Simulation summary

compound, space group, theory, remark, result, observed
orthorhombic BPS3, "P2_12_12_1, no. 19", hybrid DFT (HSE06), -, calculated least direct gap 3.52 eV, -
rhombohedral WFe3Co2Al4, "R-3m, no. 166", DFT (r2SCAN), -, calculated least direct gap 0.25 eV, -
tetragonal Pt2ZrF8, "I422, no. 97", hybrid DFT (HSE06), -, calculated least direct gap 3.16 eV, -
cubic spinel AgIn5S8, "F-43m, no. 216", hybrid DFT (HSE06), -, calculated least direct gap 1.01 eV, -
Li3HoO3, R-3c, DFT (r2SCAN), 4f levels left out, calculated least direct gap 4.04 eV, -
orthorhombic Ba3V4O12, "Cmm2, no. 35", r²SCANh, -, calculated least direct gap 1.70 eV; density 5.33 g/cm³, -
tetragonal ZrOS, -, hybrid DFT (HSE06), -, calculated least direct gap 1.60 eV; density 5.68 g/cm³; energy above competing phases 27 meV/atom, ZrOS (phase not stated): density 4.87 g/cm³
tetragonal Mg3N2, "P4_2/nmc, no. 137", hybrid DFT (HSE06), -, calculated least direct gap 2.37 eV; density 2.63 g/cm³, "Mg3N2 (Ia-3): band gap 2.8 eV; Mg3N2 (Mn2O3 type, Ia-3): density 2.712 g/cm³"
Co2S3, R-3c, hybrid DFT (HSE06), -, calculated least direct gap 0.96 eV, -
tetragonal Mn4TlP3, "P4/mmm, no. 123", DFT (r2SCAN), -, calculated least direct gap 0.58 eV, -
monoclinic AgTe2Br, "C2, no. 5", hybrid DFT (HSE06), -, calculated least direct gap 1.66 eV, -
YNbN2I2, C2/m, r²SCAN+rVV10, -, calculated least direct gap 2.16 eV, -
monoclinic NaLaMgSb2, "P2_1/m, no. 11", DFT (r2SCAN), -, calculated least direct gap 1.08 eV, -
rocksalt YN, "Fm-3m, no. 225", hybrid DFT (HSE06), -, calculated least direct gap 1.54 eV; density 5.87 g/cm³; energy above competing phases -1806 meV/atom, "smallest direct gap 1.45 eV (powder, optical absorption edge), density 5.89 g/cm³ (X-ray density)"
Rb2KInF6, Fm-3m, hybrid DFT (HSE06), -, calculated least direct gap 7.78 eV, -
orthorhombic Si2P2Se, "Imm2, no. 44", r²SCANh, -, calculated least direct gap 1.66 eV; density 3.09 g/cm³, -